## scandium uranium copper silicide ScU3Cu8Si8 (space group No. 107), +4.5% equibiaxial strain in (001)
GGA-PBEsol results
length of lattice vector a: 5.842 Å
lattice parameter c: 18.20 Å
mass density: 7.978 g/cm³
mean NN distance: 2.455 Å
min. Cu–1NN distance: 2.249 Å
maximum distance from Cu to its first-shell neighbors: 2.403 Å

## Ru2Pt2PdMn2Ni (space group No. 12)
N12 results
calculated band-gap energy: 0.0 eV

## VMo2SiN2 (space group No. 99)
BEEF-vdW results
DOS near EF (about ±0.2 eV): 0.648 states/eV per atom

## MgHgS2 (space group P3m1)
GGA-PBEsol results
wavenumber of the lowest-lying optical phonon at the Brillouin zone centre (negative if imaginary): 44.98 cm^-1

## Pt5Al3 (space group Pbam)
r²SCAN+SOC results
E_f: -0.9 eV/atom
experiment: formation enthalpy = -704 kJ/mol (quoted from the de Boer and Pretorius compilations)

## barium lanthanum titanium oxide BaLaTi2O6 (space group No. 123), at p = 15 GPa
r²SCAN results
DOS near EF (about ±0.2 eV): 0.246 states/eV per atom

## spinel ZnGa2O4 (space group Fd-3m), -0.8% uniaxial strain along [001]
HSE results
calculated band-gap energy: 4.4 eV

## Zr3HfCN3 (space group No. 123)
PET-OMat-S (machine-learned potential) results
E_f: -1.6 eV/atom

## AgCu3 intermetallic (space group No. 12), +2.4% equibiaxial strain in (001)
LDA results
DOS near EF (about ±0.2 eV): 0.311 states/eV per atom
average Fermi velocity: 9.866 10⁵ m/s
ΔE vs. the undeformed cell: 3.017 meV per atom
mean biaxial stress (tension positive): 1.111 GPa

## nickel lithium manganese oxide NiLi2Mn2O6 (space group No. 146)
PET-OMat-S+D3(BJ) (machine-learned potential) results
arithmetic mean of the Voigt and Reuss shear moduli: 37.77 GPa
E_Hill: 101.0 GPa
Poisson's ratio (Voigt–Reuss–Hill average): 0.336

## zirconium nickel zinc silicide ZrNiZnSi2 (space group No. 119)
GGA-PBEsol results
cell volume per atom: 14 Å³ per atom

## cesium sodium zinc sulfide CsNaZnS2 (space group No. 15)
r²SCAN+D3(BJ) results
harmonic mean of the directional hole effective masses: 0.923 m₀

## barium arsenide BaAs (space group No. 187)
r²SCAN+D3(BJ) results
calculated minimum direct band gap: 1.069 eV

## MgMoIr2 (space group P4/mmm)
LAK results
remark: doubtful: it includes the strain energy of another functional's geometry
E_f: -0.4 eV/atom

## ScPtNiGa intermetallic (space group No. 186)
PET-OMat-S (machine-learned potential) results
cell volume per atom: 16 Å³ per atom

## Ba2SrZr2HfO9 (space group No. 164)
LDA results
remark: doubtful: it includes the strain energy of another functional's geometry
E_f: -3.7 eV/atom